First-principles data

## ZrAs2 in P4/nmm, No. 129
r²SCAN results
V/N: 19 Å^3/atom
measured: ZrAs2 (Pnma): volume = 18.87 Å³/atom (diffraction)

## Ta3C2As2 in R-3m, No. 166
r²SCAN results
E_f: -0.5 eV/atom

## Cu2CdGe4S10 in I-42d, No. 122
HSE06 results
computed bandgap: 2.4 eV

## Pd2InAl in P63/mmc
r²SCAN results
V/N: 17 Å^3/atom

## LiLu2CuSe4 in P2_1/c, No. 14
r²SCAN results
K_0: 59 GPa

## PaGa3 in P6_3/mmc, No. 194, interstitial H atom
r²SCAN results
binding energy (BE) of one additional H atom: -0.32 eV
partial atomic volume of a single added H atom: 3.4 Å3
change in the cell's net magnetic moment due to a single hydrogen interstitial: 0.00 μB

## LaYV2O6(12-1) surface in P2_1/m, No. 11, slab: large
the study of adsorption in HSE06 (starting from r2SCAN's structures) results
E_ad of H using HSE06: -0.11 eV

## ScTiNi2Pt4 in I4/mmm, No. 139, neutral Ni-site vacancy
r²SCAN results
change in total supercell magnetisation on introducing a vacancy: -0.45 μB

## CoSi4 in I41/amd, elements: metals
r²SCAN results
minimum anti-site pair energy: 2.45 eV

## Li8Cd4InSn2SbTe16 in Pm
r2SCAN+rVV10 results
E_f: -0.6 eV/atom

## Sc2WAl3(103) surface in P4/mmm, No. 123
r²SCAN results
work function φ: 4.0 eV

## Ac2O2Te in I4/mmm, No. 139
r2SCAN+rVV10 results
E_f: -3.3 eV/atom

## ordered Hg0.75Zn0.25S in P-43m, No. 215
r2SCAN+rVV10 results
K_0: 66 GPa

## ZrRuTe2 in Pmna, No. 53
r²SCAN results
net magnetization: 0.0 μB/atom

## Ca3MgCdO5 in P3m1, No. 156
r²SCAN results
V/N: 14 Å^3/atom

## Ti9S10 in P6_3/mmc, No. 194
r2SCAN+rVV10 results
remark: the magnetic order is undecided
net magnetization: 0.0 μB/atom

## K2Mg2BiSb in P4mm, No. 99
r²SCAN results
rigidity modulus: 15 GPa
modulus of elasticity: 38 GPa

## Ba3Sr4O7(107) surface in Immm, No. 71
the study of adsorption in HSE06+D4 (starting from r2SCAN's structures) results
F adsorption energy (HSE06+D4): 0.61 eV

## Ti15TeO32 in Pm, No. 6
r2SCANh results
crystal density: 4.06 g cm⁻³
formation energy ΔE_cp relative to the most competing phases: 37 meV atom⁻¹

## GdBi17Te17Se18S(11-1) surface in P1, No. 1
r2SCAN+rVV10 results
γ_surf: 0.4 J m⁻²

## Li2Mg3SnP4 in I-42m
r²SCAN results
crystal density: 2.60 g cm⁻³
formation energy ΔE_cp relative to the most competing phases: 24 meV atom⁻¹
cohesive energy (E_coh): 3.19 eV/atom

## TiO2 in P6_222, No. 180
HSE06 results
net magnetization: 0.0 μB/atom

## PtCu2Ag5(111) surface in P4/mmm, No. 123
r²SCAN results
γ_surf: 1.2 J m⁻²

## BiFe2O5 in Pbam, No. 55
r2SCAN+U results
computed direct gap E_g^dir: 0.32 eV

## W2Co3Si in P63/mmc, (20-21) surface
r²SCAN results
γ_surf: 3.0 J m⁻²

## Nb5Ge3B in P6_3/mcm, No. 193, interstitial H atom
r²SCAN results
binding energy (BE) of one additional H atom: -0.82 eV
partial atomic volume of a single added H atom: 3.4 Å3
change in the cell's net magnetic moment due to a single hydrogen interstitial: 0.00 μB

## Ba3ScSb3 in Cmce, interstitial H
the study of a defect (r2SCAN+rVV10, against HSE06's band edges) results
defect formation enthalpy at mid-gap E_F under the growth conditions most favourable to the defect: 1.03 eV

## Cd(NH3)4C2O4 in P-1, No. 2
derived from HSE06, and from the study of self-trapping (r2SCAN+rVV10, with the carrier's self-interaction removed) results
computed band gap minus the self-trapped hole level depth: 2.05 eV

## Te24O49 in P1, No. 1
HSE06 results
bandgap calculated with spin–orbit coupling (SOC): 4.04 eV

## Zr16Nb3N19 in R-3, neutral N vacancy
r²SCAN results
change in total supercell magnetisation on introducing a vacancy: 0.00 μB

## Na2SrGeSb2(PO4)6 in C2/c, No. 15
GGA-PBEsol results
E_f: -2.1 eV/atom

## CaFeSiO5 in C2/c, No. 15
r²SCAN results
net magnetization: 0.0 μB/atom